At the r2SCAN+rVV10 level, Ba3Rh2Bi4 (space group C2/m, monoclinic) shows a plasma frequency of 2.22 eV, a rms Fermi velocity of 3.62 ×10⁵ m/s, a resistivity times mean free path of 38.1 ×10⁻¹⁶ Ω m², a lowest plasma frequency of 1.03 eV, a highest plasma frequency of 2.91 eV and a resistivity times mean free path along best axis of 21.5 ×10⁻¹⁶ Ω m². At the r²SCAN level, InGa4 (space group Fmmm, orthorhombic) shows a plasma frequency of 10.54 eV, a rms Fermi velocity of 15.3 ×10⁵ m/s, a resistivity times mean free path of 7.12 ×10⁻¹⁶ Ω m², a lowest plasma frequency of 10.20 eV, a highest plasma frequency of 10.74 eV and a resistivity times mean free path along best axis of 6.79 ×10⁻¹⁶ Ω m². At the r²SCAN level, ScRhPtAl (space group F-43m, cubic) shows a plasma frequency of 5.79 eV, a rms Fermi velocity of 5.39 ×10⁵ m/s and a resistivity times mean free path of 8.47 ×10⁻¹⁶ Ω m². At the r²SCAN level, Ca2Co(CN)2 (space group Ibam, orthorhombic) shows a plasma frequency of 1.85 eV, a rms Fermi velocity of 2.67 ×10⁵ m/s, a resistivity times mean free path of 41.3 ×10⁻¹⁶ Ω m², a lowest plasma frequency of 0.86 eV, a highest plasma frequency of 2.23 eV and a resistivity times mean free path along best axis of 29.3 ×10⁻¹⁶ Ω m². At the r²SCAN level, Sc4Ir3Ag (space group P4/mmm, tetragonal) shows a plasma frequency of 3.74 eV, a rms Fermi velocity of 5.26 ×10⁵ m/s, a resistivity times mean free path of 20.2 ×10⁻¹⁶ Ω m², a lowest plasma frequency of 3.59 eV, a highest plasma frequency of 4.02 eV and a resistivity times mean free path along best axis of 17.5 ×10⁻¹⁶ Ω m². At the r²SCAN level, La4RuZn2 (space group C2/m) shows a plasma frequency of 2.88 eV, a rms Fermi velocity of 2.93 ×10⁵ m/s, a resistivity times mean free path of 18.5 ×10⁻¹⁶ Ω m², a lowest plasma frequency of 2.75 eV, a highest plasma frequency of 2.95 eV and a resistivity times mean free path along best axis of 17.7 ×10⁻¹⁶ Ω m². According to r²SCAN, CaHfCu4Al2 (space group P-6m2, hexagonal) has a plasma frequency of 3.86 eV, a rms Fermi velocity of 4.79 ×10⁵ m/s, a resistivity times mean free path of 17.7 ×10⁻¹⁶ Ω m², a lowest plasma frequency of 2.15 eV, a highest plasma frequency of 4.48 eV and a resistivity times mean free path along best axis of 13.9 ×10⁻¹⁶ Ω m². At the r²SCAN level, Sc3HgO (space group Pm-3m, cubic) shows a plasma frequency of 2.97 eV, a rms Fermi velocity of 3.61 ×10⁵ m/s and a resistivity times mean free path of 20.2 ×10⁻¹⁶ Ω m². According to r²SCAN, Sc5InGe2 (space group I4/mcm) has a plasma frequency of 1.53 eV, a rms Fermi velocity of 2.04 ×10⁵ m/s, a resistivity times mean free path of 49.1 ×10⁻¹⁶ Ω m², a lowest plasma frequency of 1.45 eV, a highest plasma frequency of 1.57 eV and a resistivity times mean free path along best axis of 48.6 ×10⁻¹⁶ Ω m². At the r²SCAN level, SrRuO3 (space group R-3c, rhombohedral) shows a plasma frequency of 2.95 eV, a rms Fermi velocity of 4.27 ×10⁵ m/s, a resistivity times mean free path of 25.0 ×10⁻¹⁶ Ω m², a lowest plasma frequency of 2.94 eV, a highest plasma frequency of 2.97 eV and a resistivity times mean free path along best axis of 24.8 ×10⁻¹⁶ Ω m². Measurements on SrRuO3 (Pnma) find a plasma energy of 3.41 eV (film, Drude-Lorentz fit to ellipsometry). At the r²SCAN level, CaMg2Ge2 (space group P4/nmm, tetragonal) shows a plasma frequency of 4.78 eV, a rms Fermi velocity of 9.25 ×10⁵ m/s, a resistivity times mean free path of 25.2 ×10⁻¹⁶ Ω m², a lowest plasma frequency of 0.83 eV, a highest plasma frequency of 5.82 eV and a resistivity times mean free path along best axis of 17.3 ×10⁻¹⁶ Ω m². At the r²SCAN level, MoZn (space group I4/mmm) shows a plasma frequency of 4.03 eV, a rms Fermi velocity of 5.39 ×10⁵ m/s, a resistivity times mean free path of 18.2 ×10⁻¹⁶ Ω m², a lowest plasma frequency of 2.88 eV, a highest plasma frequency of 4.50 eV and a resistivity times mean free path along best axis of 15.3 ×10⁻¹⁶ Ω m².